We ran PET-MAD-S 1.6 (machine-learned potential) on CuInSSe (R3m) (ε_[11-20] = +1%, uniaxial) and found that its volume is 22.7 Å³ per atom.

When Fe2O3 (iron oxide) (R-3c) ((0001) plane strained biaxially by +1.6%) is calculated with rigid-ion Morse (force field), the volume is 9.7 Å³ per atom. In the lab, unstrained Fe2O3 (R-3c) shows a volume of 10.04 Å³/atom (diffraction).

We ran r2SCAN on ScLa2InO6 (scandium lanthanum indium oxide) (R3) and found that its volume is 13.9 Å³ per atom.

We ran SevenNet-0 (machine-learned potential) on W2ZrN3 (tungsten zirconium nitride) (Immm) (remark: doubtful: it relaxed to a cell whose proportions differ from the given one's by over 8%) and found that its volume is 10.6 Å³ per atom.

We ran CHGNet 0.3.0 (machine-learned potential) on Zn2SSe (P3m1) and found that its volume is 21.9 Å³ per atom.

When TiWO5 (Pm) is calculated with PET-OMat-S (machine-learned potential), the volume is 13.4 Å³ per atom.

When the Mg-Li compound MgLi2 (Fd-3m) ((001) plane strained biaxially by +2%) is calculated with PBEsol, the volume is 20.2 Å³ per atom.

When MgCuZn2O4 (magnesium copper zinc oxide) (Cm) is calculated with MACE-MPA-0 (machine-learned potential), the volume is 12.2 Å³ per atom.